Calculated properties

Si_As (next to 6 Rh and 3 Sc) in ScRhAs (scandium rhodium arsenide) (P31m) (1 out of 9) was studied in DFT (PBEsol), where its lattice constant a equals 6.582 Å, its c equals 3.810 Å, its average nearest-neighbor distance at the 9-coordinate dopant site equals 2.538 Å and its change in cell volume per atom equals -0.534 %.
Ga6AlAs7 (I-4m2) was studied in r2SCAN meta-GGA, where its lattice constant a equals 4.012 Å and its c equals 39.60 Å.
Ca4GeSe5 (I4) was studied in r2SCAN meta-GGA, where its lattice constant a equals 9.331 Å and its c equals 5.918 Å.
BaPt3 intermetallic (R-3m) was studied in r2SCAN meta-GGA, where its lattice constant a equals 4.575 Å and its c equals 16.30 Å.
Within r2SCAN meta-GGA, Au_Ru in RuRh2Ga3 intermetallic (P-3m1) (Au doping level: 16.7%) is found to have a lattice constant a of 4.255 Å, a c of 10.43 Å, an average nearest-neighbor distance at the 8-coordinate dopant site of 2.709 Å and a change in cell volume per atom of 1.200 %.
Within r2SCAN meta-GGA, Zr3Ti3SiAs2 (P31m) is found to have a lattice constant a of 6.962 Å and a c of 3.776 Å.
Within r2SCAN meta-GGA, Ta2MoFe intermetallic (Fm-3m) is found to have a lattice constant a of 6.265 Å, a ρ_calc of 13.88 g/cc, an average nearest-neighbor distance of 2.713 Å and a shortest interatomic contact of 2.713 Å.
Within r2SCAN meta-GGA, ramsdellite-type TiO2 is found to have a lattice constant a of 9.403 Å, a b-axis length of 2.960 Å and a c of 4.887 Å. In experiments on TiO2 (Pnma), a = 9.459, b = 2.958, c = 4.902 Å (diffraction, on the paper's own axes).